Calculations on ordered InP0.5As0.5 [#160] with PBEsol (remark: without LO-TO splitting) yield a highest optical phonon frequency at Γ of 301 cm⁻¹.

With SevenNet-l3i5 (machine-learned potential), we obtain for HfGe2SiO8 [#3] (remark: without LO-TO splitting) a highest optical phonon frequency at Γ of 792 cm⁻¹.

With PBE, we obtain for ScBiO3 [R3c] (remark: without LO-TO splitting) a highest optical phonon frequency at Γ of 633 cm⁻¹.

Calculations on cubic strontium difluoride (+1% biaxial strain in the (110) plane) with PBEsol (remark: without LO-TO splitting) yield a highest optical phonon frequency at Γ of 282 cm⁻¹. In experiments on unstrained SrF2 (fluorite, Fm-3m), the highest zone-centre phonon is 383 cm⁻¹ (300 K).

With EAM (force field), we obtain for B2 NiAl [Pm-3m] (+2% uniaxial strain along [111], other dimensions held) (remark: without LO-TO splitting) a highest optical phonon frequency at Γ of 269 cm⁻¹.

With PBE+D3(BJ), we obtain for Sb2Se2Te [R-3m] (+2% biaxial strain in the (0001) plane, other dimensions held) (remark: without LO-TO splitting) a highest optical phonon frequency at Γ of 183 cm⁻¹.

Calculations on Ag3In5 [#38] with PET-OMat-S (machine-learned potential) (remark: without LO-TO splitting) yield a highest optical phonon frequency at Γ of 156 cm⁻¹.

With PBE, we obtain for tin(IV) sulfide [#227] (+1% biaxial strain in the (001) plane, other dimensions held) (remark: without LO-TO splitting) a highest optical phonon frequency at Γ of 300 cm⁻¹. In experiments on unstrained SnS2 (P-3m1), the highest zone-centre phonon is 339 cm⁻¹ (single crystal, room-temperature far-infrared reflectivity).